Calculated properties

| formula | symmetry | method | shear modulus G [GPa] | modulus of elasticity [GPa] | measured |
|---|---|---|---|---|---|
| Mg8Pt2Sn | C2/m | DFT (r2SCAN) | 26 | 69 | - |
| cubic scandia | Ia-3 | DFT (r2SCAN) | 87 | 225 | shear modulus = 90.5 GPa (on a polycrystal), Young's modulus = 200 GPa (cubic) |
| Na2NiO2 | Cmc21 | r2SCAN+U | 32 | 84 | - |
| NaCdVO4 | Cmcm | DFT (r2SCAN) | 36 | 95 | - |
| Mg4Te3S | Pmm2 | DFT (r2SCAN) | 15 | 41 | - |
| ZrTi3N4 | Cmmm | DFT (r2SCAN) | 182 | 449 | - |
| HfSi2O6 | C2/c | DFT (r2SCAN) | 62 | 155 | - |
| Pd6Tl2B | P4/mmm | DFT (r2SCAN) | 28 | 80 | - |